Calculated properties

According to HSE06, Ga2Te3 (space group Imm2) has a calculated smallest direct gap of 1.153 eV.

According to r2SCAN, MgZn2S2Te (space group Imm2) has a lowest optical phonon at the zone centre (negative if imaginary) of 60.86 cm⁻¹, a mean lattice thermal conductivity at 300 K of 9.579 W/(m K) and a mean lattice thermal conductivity at 300 K with a single isotope of each element of 9.960 W/(m K).

According to HSE06, Ni3Zn3Ge (space group R-3m) (remark: doubtful) has a density of states within about 0.2 eV of the Fermi level of 0.314 states/eV per atom.

According to PBEsol, Ta$_{2}$NbPd (space group P4/mmm) has a formation energy of -0.13 eV/atom.

At the HSE06 level, Ti$_{4}$S$_{5}$O (space group C2) shows a volume of 16.5 Å³/atom.

According to AM05, Ba$_{2}$Mg$_{3}$Al (space group R-3m) has a formation energy of -0.09 eV/atom.

According to GFN1-xTB (tight binding), AlB$_{3}$P$_{3}$As (space group Pm) (remark: without LO-TO splitting) has a highest zone-center phonon frequency of 711 cm-1.

At the HSE06 level, Ag$_{2}$Zn (space group I4/mmm) (+1.2% (100) biaxial strain) (remark: without LO-TO splitting) shows a highest zone-center phonon frequency of 156 cm-1.

At the MACE-MPA-0 (machine-learned potential) level, NaICl$_{2}$ (space group C2/c) (+2% (001) biaxial strain) (remark: without LO-TO splitting) shows a highest zone-center phonon frequency of 272 cm-1.

At the PBEsol level, SrZn2In (space group F-43m) (on the lattice of SrMg2In) (remark: without LO-TO splitting) shows a highest zone-center phonon frequency of 126 cm-1.

As measured, unstrained InSe (P-6m2) has a highest zone-centre phonon of 226 cm⁻¹ (Raman scattering). According to rVV10, epsilon-InSe (space group P-6m2) (+3.38% shear strain between [1-100] and [0001]) (remark: without LO-TO splitting) has a highest zone-center phonon frequency of 211 cm-1.

According to LDA, Ta$_{2}$MoSe$_{4}$Te$_{2}$ (space group P3m1) (ε = -3.6% along [11-20], all other strain components zero) has a density of states within about 0.2 eV of the Fermi level of 0.622 states/eV per atom.

In the lab, unstrained IrGe (B13, MnP type, Pnma) shows a band gap of 0 eV (a metal, no gap). According to LDA, IrGe (space group Pnma) (on the lattice of IrSi) has a calculated band gap of 0.00 eV.

At the PBEsol level, ScIn$_{2}$S$_{4}$ (space group Imma) shows a bulk modulus of 63 GPa.

According to HISS, LaCeIr2Ga6 (space group Amm2) has a volume of 19.4 Å³/atom.

At the PET-MAD-S 1.6 (machine-learned potential) level, ordered HgSe$_{0.75}$Te$_{0.25}$ (space group R3m) (+2.4% (11-20) biaxial strain) (remark: without LO-TO splitting) shows a highest zone-center phonon frequency of 166 cm-1.

At the MACE-MPA-0 (machine-learned potential) level, TiRu3 (space group P63/mmc) shows a shear modulus (Hill average) of 65.51 GPa, a Young's modulus (Hill average) of 180.4 GPa, an elastic constant C11 of 327.5 GPa, an elastic constant C12 of 209.5 GPa, an elastic constant C13 of 183.0 GPa and an elastic constant C33 of 390.2 GPa.

At the LDA level, Sc7Ti (space group P-6m2) shows a density of states within about 0.4 eV of the Fermi level of 1.597 states/eV per atom and an energy of mixing from Ti and Sc in the P63/mmc structure of 39.14 meV/atom.

At the HSE06 level, Mg$_{2}$CuInS$_{4}$ (space group I-42m) shows a calculated band gap of 2.41 eV.

According to rVV10, Hg$_{2}$PI$_{2}$ (space group P-1) (remark: without LO-TO splitting) has a highest zone-center phonon frequency of 401 cm-1.

According to HSE06, Sn7Ge6Pb2Si (space group Pm) has a formation energy of 0.12 eV/atom.

At the HSE06 level, Si$_{2}$Ge$_{3}$C (space group Imm2) (+0.5% (001) biaxial strain) (remark: doubtful) shows a calculated smallest direct gap of 0.628 eV.

At the PBEsol level, Pt$_{2}$AuZn$_{3}$ (space group P4/mmm) (at 4.5 GPa) shows a lowest optical phonon at the zone centre (negative if imaginary) of 51.83 cm⁻¹.

According to PBEsol, Ga₂AlInSb₃As (space group Pm) has a shear modulus (Hill average) of 25.38 GPa, a Young's modulus (Hill average) of 65.31 GPa, a Poisson's ratio (Hill average) of 0.287, a Vickers hardness (empirical estimate) of 3.833 GPa, a longitudinal speed of sound in a polycrystal of 4.031 km/s and a transverse speed of sound in a polycrystal of 2.205 km/s.

According to PBEsol, Al$_{3}$Ga$_{2}$Sb$_{2}$As$_{3}$ (space group Cm) (+1% (001) biaxial strain) has a lowest optical phonon at the zone centre (negative if imaginary) of 51.35 cm⁻¹.

At the PET-OMAD-S (machine-learned potential) level, Sn$_{3}$PbTe$_{4}$ (space group Pm-3m) shows a volume of 31.7 Å³/atom.

According to evGW@r2SCAN, CsK$_{2}$BiF$_{6}$ (space group R3) (at 1.5 GPa) has a calculated band gap of 8.71 eV.

At the SG4 level, Ti$_{5}$Ru (space group Cmmm) shows a calculated band gap of 0.00 eV.

Experiment gives unstrained AlP (zincblende, F-43m) a static permittivity of 9.8 (298 K). At the r2SCAN+D3(BJ)-ATM level, zincblende aluminum phosphide (space group F-43m) (sheared by +1.5% between the [110] and [001] axes) shows a static dielectric constant of 9.4.

At the r2SCAN level, Sr$_{2}$GeN$_{2}$F$_{2}$ (space group P-3m1) shows a formation energy of -1.96 eV/atom.

According to r2SCAN, ordered Ga$_{0.8}$Al$_{0.2}$As (space group Imm2) has a hole mass (harmonic mean over directions) of 0.151 m_e.

According to r2SCAN+D3(BJ), BiAsSe (space group C2/m) (at 2 GPa) has a lowest optical phonon at the zone centre (negative if imaginary) of -44.23 cm⁻¹.